DFT results

r²SCAN predicts that Co5(PO4)3 (P1) has a largest atomic magnetic moment of 2.47 μ_B, a magnetization of 0.00 T and an energy change from FM to the most stable non-FM ordering of -6 meV per magnetic atom.
r²SCAN gives CsYF4 (Fmmm) a ΔE_f of -4.0 eV/atom.
PBE gives AgLa4BiO4 (Cmmm) a ΔE_f of -2.6 eV/atom.
HSE06 gives Ag2S4O13 (P1) a calculated band-gap energy of 4.8 eV.
r²SCAN predicts that CsZnVF6 (Imma) has a calculated band-gap energy of 1.2 eV.
the RPA on formation and cohesion (on PBEsol's orbitals) predicts that Ni2TiAl (Fm-3m) (remark: from hcp Ti) has a RPA-calculated E_form of -0.59 eV/atom.
r²SCAN predicts that Ce2CrN3 (Immm) has a cell volume per atom of 14 Å³/atom.
r2SCAN+rVV10 gives KCu2I3 (Cmc2_1) a net magnetization of 0.0 μB/atom.
PBE predicts that HfTaMo4 (F-43m) has a G-modulus of 67 GPa and a Young modulus of 182 GPa.
DD-RSH-CAM with spin-orbit coupling predicts that KCdP (P-6m2) has a calculated band-gap energy of 1.0 eV.
r²SCAN gives cubic magnesium stannide a G-modulus of 36 GPa and a Young modulus of 87 GPa. Measurements on Mg2Sn (Fm-3m) find a shear modulus of 34.2 GPa (single crystal, isotropic average of measured single-crystal elastic constants).
G0W0@r2SCAN gives Li3As (lithium arsenide) (P6_3/mmc) a G0W0-corrected r2SCAN minimum direct band gap of 3.01 eV and a smallest vertical gap minus band gap by single-shot GW on r2SCAN orbitals of 1.24 eV.
HSE06 predicts that CaCO3 (calcium carbonate) (P2_12_12_1) has a calculated band-gap energy of 7.1 eV.
HSE06 with spin-orbit coupling gives Rb2HgGeO4 (I-4) a difference between the direct and fundamental band gaps (HSE06+SOC) of 0.00 eV and a HSE06 band gap reduction due to spin-orbit coupling of 0.03 eV.
r²SCAN gives ordered Sn0.6Ge0.4O2 (P2_1/c) a density of 6.79 g/cm^3, an energy above the lowest-energy combination of other phases of 49 meV/atom and a cohesive energy (E_coh) of 4.86 eV/atom.
r2SCAN+rVV10 predicts that NaTe3 (P-3c1) has a first-step O2 uptake by mass of 5.9 %.